Computed values

Calculations on the cadmium scandium nitride CdSc3N (Pm-3m) with HISS yield a calculated band gap of 0.00 eV.

Calculations on YLi2SbTe3Se (Pm) with PBEsol yield a calculated band gap of 0.89 eV.

Calculations on the barium scandium oxide BaSc2O2 (I4/mmm) with HSE06 yield a calculated band gap of 0.00 eV.

Calculations on the indium gallium silicide InGa2Si (Pmmm) (in the InGa2Al lattice) with HSE12 yield a calculated band gap of 0.00 eV.

With HSE06, we obtain for Cs2KRbSe2 (P-4m2) a calculated band gap of 2.60 eV.

Measurements on Lu2Si2O7 (C2/m) at ambient pressure find an optical gap of 7.15 eV (10 K, exciton peak in synchrotron VUV luminescence excitation). Calculations on C-type Lu2Si2O7 (at a pressure of 16 GPa) with HSE06 yield a calculated band gap of 6.71 eV.

Calculations on In5As3SO2 (Pmm2) with BLYP yield a calculated band gap of 0.00 eV.

With LDA, we obtain for MoSbBi (I4/mmm) (+1.5% equibiaxial strain in (001), other strain components zero) a calculated band gap of 0.00 eV.

With rMS-RPBEl, we obtain for the vanadium silver silicide VAgSi2 (P4/mmm) a calculated band gap of 0.00 eV.

Calculations on GaAlZn2Ag2Te6 (P1) with r2SCAN50 yield a calculated band gap of 3.55 eV.

With PBEsol, we obtain for ZnSiO3 (Amm2) (on the lattice of ZnGeO3) a calculated band gap of 2.63 eV.

With PBEsol, we obtain for Pb5Se4Te (R3m) a calculated band gap of 0.81 eV.